PBEsol run on zinc-blende gallium antimonide finished: mean atomic volume = 28.6 A^3/atom
PBE run on ordered Zr0.5Ti0.5O2 in No. 119, -0.8% biaxial strain in the (001) plane finished: unit-cell parameter a = 3.888 angstrom, lattice parameter c = 10.38 angstrom, crystallographic density Dx = 4.301 g/cm3, average nearest-neighbor distance = 1.996 angstrom, shortest Zr nearest-neighbour distance = 2.034 angstrom, first-shell Zr bond distance (max.) = 2.200 angstrom; vs experimental value: unstrained Zr0.5Ti0.5O2 (orthorhombic, Pbcn): density 5.15 g/cm³ (theoretical density from unit cell)
r²SCAN run on Sr2MgReS6 in No. 225 finished: mean atomic volume = 22.1 A^3/atom
PBEsol run on double perovskite Ba2ZnMoO6 (remark: doubtful) finished: hole effective mass mh* harmonically averaged over directions = 0.829 m₀
PBEsol run on Ta3SnS8, sheet, on the lattice of Ti3SnS8 finished: theoretical energy gap = 0.00 eV
r²SCAN run on titanium dioxide-II finished: direction-averaged optical dielectric constant = 6.690, orientationally averaged refractive index in the long-wavelength limit = 2.587; vs experimental value: TiO2 (phase not stated): refractive index 2.9 (at 488 nm, 298 K); TiO2 (rutile, P42/mnm): electronic permittivity 7.37 (weighted mean over directions)
PBE+U run on Ba2ReCrO6 in No. 139 finished: mean atomic volume = 13.2 A^3/atom
PBE+D3(BJ) run on LaLuO3 (lanthanum lutetium oxide) in No. 156, at 8 GPa finished: mean atomic volume = 13.5 A^3/atom
SevenNet-l3i5 (machine-learned potential) run on Ti3MoCo8 in No. 160 finished: mean atomic volume = 12.2 A^3/atom
PBEsol run on TlBiS2 (thallium bismuth sulfide) in No. 166, -3.6% uniaxial strain along [11-20] finished: unit-cell parameter a = 4.076 angstrom, lattice parameter c = 22.03 angstrom, crystallographic density Dx = 7.686 g/cm3, average nearest-neighbor distance = 2.889 angstrom, shortest Bi nearest-neighbour distance = 2.812 angstrom, first-shell Bi bond distance (max.) = 2.832 angstrom; vs experimental value: unstrained TlBiS2 (R-3m): a = 4.104, c = 21.93 Å (X-ray diffraction)
PBEsol run on Ga2B3N3P2 in No. 8 finished: theoretical smallest valence-to-conduction band gap at the same k-point = 1.935 eV
MS2 run on Sb2Se2Te, sheet (remark: doubtful) finished: E_vac − E_VBM = 5.53 eV